Simulation summary

Within GGA-PBEsol, PdNi2SnIn6 (space group Pm) is found to have a mean density of states in a window of roughly ±0.2 eV centred on E_F of 0.387 states/eV per atom.
tetragonal Mn-Fe-Pt-Pd compound Mn2FePtPd2 (space group P4mm, tetragonal) (keeping the Mn2FePtNi2 lattice) was studied in mBEEF, where its mean density of states in a window of roughly ±0.2 eV centred on E_F equals 0.425 states/eV per atom, its electron spin polarization in an energy window around E_F equals -39.05 % and its highest spin moment of any atom equals 3.951 Bohr magnetons.
Within GGA-PBEsol, Zr4CoGa3 (space group Pmm2) is found to have a mean density of states in a window of roughly ±0.2 eV centred on E_F of 0.724 states/eV per atom.
Within LDA, cubic molybdenum rhenium iridium germanide MoReIrGe (space group F-43m, cubic) (keeping the MoMnIrGe lattice) is found to have a mean density of states in a window of roughly ±0.2 eV centred on E_F of 0.991 states/eV per atom and an avg. Fermi velocity v_F of 2.920 10⁵ m/s.
Within TPSS, rhombohedral ruthenium titanium niobium nitride RuTi2NbN4 (space group R3m, rhombohedral) is found to have a mean density of states in a window of roughly ±0.2 eV centred on E_F of 0.333 states/eV per atom.
orthorhombic Pt-Ni compound PtNi (space group Pmmn, orthorhombic) was studied in r²SCAN, where its mean density of states in a window of roughly ±0.2 eV centred on E_F equals 1.121 states/eV per atom, its avg. Fermi velocity v_F equals 3.205 10⁵ m/s, its electron spin polarization in an energy window around E_F equals -73.21 %, its arithmetic mean of the Voigt and Reuss shear moduli equals 74.05 GPa, its polycrystalline Young's modulus (Hill) equals 200.8 GPa and its highest spin moment of any atom equals 0.916 Bohr magnetons. In the lab, Ni0.5Pt0.5 (alloy, Fm-3m) shows an ordered moment of 0.28 μB (for Ni, magnetic diffuse neutron scattering).
Within HISS, tetragonal Ti-Nb-Ru compound Ti2Nb3Ru5 (space group P4/mmm, tetragonal) ([001]–[110] shear strain: +4.5%) is found to have a mean density of states in a window of roughly ±0.2 eV centred on E_F of 0.453 states/eV per atom, an E_strained − E_unstrained of 10.41 meV per atom and a shear stress of 4.859 GPa.
Au2Ag3NiIn2 (space group Amm2) (on the lattice of Au2Cu3NiIn2) was studied in HSE, where its mean density of states in a window of roughly ±0.2 eV centred on E_F equals 0.261 states/eV per atom.